DFT results

formula & symmetry & case & theory & remark & result & expt. \\
\hline
Ru$_{4}$Pt$_{5}$Rh & P4/mmm & - & GGA-PBEsol & doubtful & DOS within ~0.2 eV of E$_{F}$ 1.375 states/eV per atom & - \\
PdAlF6 & C2/m & on the lattice of PdInF6 & rev-vdW-DF2 & doubtful: the average over energy may be far from the value at the Fermi level itself, and can even change the other way & DOS within ~0.2 eV of E$_{F}$ 0.677 states/eV per atom & - \\
Ga$_{3}$RuY$_{3}$Ge$_{2}$ & P$\bar{6}$2m & - & r²SCAN & - & DOS within ~0.2 eV of E$_{F}$ 0.286 states/eV per atom & - \\
InPtMn$_{2}$ & F$\bar{4}$3m & - & DFT-LDA & - & DOS within ~0.2 eV of E$_{F}$ 0.679 states/eV per atom; avg. Fermi velocity v$_{F}$ 3.070 10⁵ m/s; near-E$_{F}$ spin polarization -15.67 %; largest local magnetic moment (spin contribution) 3.400 μ_B & - \\
C38-type manganese aluminum germanide & - & - & r²SCAN & - & DOS within ~0.2 eV of E$_{F}$ 0.329 states/eV per atom; near-E$_{F}$ spin polarization 46.16 %; largest local magnetic moment (spin contribution) 2.588 μ_B & ordered moment = 1.4 μB (powder, for Mn, neutron diffraction) \\
PbIrBa & P4/nmm & - & AM05 & - & DOS within ~0.2 eV of E$_{F}$ 0.820 states/eV per atom & - \\
La$_{2}$BaO$_{2}$ & I4/mmm & +2% (110) biaxial strain & AM05 & doubtful: it relaxed to a cell whose proportions differ from the given one's by over 8% & DOS within ~0.2 eV of E$_{F}$ 1.094 states/eV per atom; strain-induced change in total energy 3.557 meV per atom; average in-plane stress (tensile positive) 1.100 GPa & - \\
Ni$_{4}$PtHf & F$\bar{4}$3m & +2.25% [001]/[110] shear strain & MS0 & - & DOS within ~0.2 eV of E$_{F}$ 0.819 states/eV per atom & - \\